DFT results

Calculations on Al2Ga2In4SbAs7 [Amm2] with PBE+D3(BJ) yield a ΔE_f of -0.24 eV/atom.
With RPBE, we obtain for a sheet of Ti4S4TeSe3 [P3m1] (3 layers) a workfunction of 5.33 eV.
With DFT-LDA, we obtain for Cu2NbTi(0 0 1) [P2/m] (slab thickness = 8.8 Å) (remark: doubtful: it includes the strain energy of another functional's geometry) a specific surface energy of 2.42 J m-2.
Calculations on N substituting for O (site 3 of 4) in lithium zinc orthogermanate [Pc] (dopant: N, 6.25%) with HSE06@PBE (remark: doubtful) yield a computed widest gap in the density of states around E_F of 2.480 eV.
With r2SCAN meta-GGA, we obtain for a neutral C vacancy (site 1 of 4) in GeSi4C4Sn [Cm] (30-atom cell) a near-Fermi-level density of states (DOS, window half-width ≈ 0.4 eV) of 0.179 states/eV per atom.
Calculations on NbBiAgLiO6 [R3] with MACE-MPA-0 (machine-learned potential) yield an incompressibility of 96 GPa.
Calculations on a sheet of LaNbN2Cl2 [R3m] (1 layer) with PBE+D3(BJ) (remark: doubtful) yield a CBM depth below vacuum of 5.30 eV.
With rev-vdW-DF2, we obtain for a neutral Se vacancy (next to 3 Sb) in GeSb2Se2Te2 [R3m] (28-atom supercell) a computed gap between the highest occupied and lowest unoccupied levels of 0.072 eV.
With PBE0@PBE, we obtain for the (100) surface of Al2SeS [Pmn21] (11.2 Å film) a CBM depth below vacuum of 3.47 eV.
Calculations on Ga substituting for Ge (next to 2 Se and 1 Te) in a sheet of Ge4Se3Te (1/16 substitution) with WC (remark: doubtful) yield a workfunction of 4.46 eV.
Calculations on HgNiRb3KO4 [Amm2] with PBE+U yield an effective mass of electrons of 0.68 mₑ.
Calculations on As substituting for S (site 1 of 4) in Cd2Zn3S4Se [R3m] (25% As) with MS2 (remark: doubtful) yield a total magnetization of the cell of 0.306 μ_B and a maximum site-projected spin moment of 0.137 μ_B.
With r2SCAN+D4, we obtain for AlGaAs2(11-20) [P3m1] (slab thickness = 4.0 Å) an ionization potential of 5.86 eV.
With SevenNet-l3i5+D3(BJ) (machine-learned potential), we obtain for a 2D sheet of WSSe [Cm] (1L) an energy of cleavage of 0.54 J m-2.
With r2SCAN meta-GGA, we obtain for MgScGaO4 [R3m] (remark: doubtful) a hole eff. mass (directional harmonic avg.) of 1.452 mₑ.
With DFT (PBE), we obtain for the (100) surface of ZrTi2O [Cmmm] (11.7 Å film) a workfunction of 3.85 eV.
Calculations on AlNiPdMn(1 1 0) [P4mm] (slab thickness = 4.2 Å) with DFT (PBE) yield a workfunction of 4.50 eV.
With HSEsol, we obtain for GeSi2N4 [Cc] a computed widest gap in the density of states around E_F of 4.976 eV and a computed gap between the highest occupied and lowest unoccupied levels of 4.976 eV.
With DFT (PBEsol), we obtain for La substituting for Pa in Pa3Sb4 [I-43d] (1 in 12) a substitution energy E_sub of -1.35 eV.
Calculations on the (11-20) surface of Al2CS [R3m] (6.9 Å film) with r2SCAN meta-GGA yield a CBM depth below vacuum of 3.48 eV.
With HSE06@PBE, we obtain for the (10-10) surface of wurtzite CdTe [P63mc] (4.0 Å film) a computed energy gap of 2.37 eV. Experimentally, CdTe (P63mc) has a band gap of 1.47 eV (film, UV-Vis absorption).
With optB88-vdW, we obtain for Zr3SiO8 [Cmmm] a computed widest gap in the density of states around E_F of 2.369 eV and a computed gap between the highest occupied and lowest unoccupied levels of 2.369 eV.
Calculations on Au substituting for Zn in ZnCl2 [I-42d] (1 in 10) with PBE0@PBE (remark: doubtful) yield a computed widest gap in the density of states around E_F of 2.241 eV.
With DFT-LDA, we obtain for a (0 1 0) slab of baddeleyite (zirconium oxide) (slab thickness = 5.2 Å) (remark: doubtful: the cell's symmetry or starting geometry may have kept it from a lower structure) a specific surface energy of 2.76 J m-2. As measured, ZrO2 (monoclinic, P21/c) has a mean surface energy of 3.4 J/m² (surface enthalpy, anhydrous surface, averaged over facets, calorimetry on nanoparticles).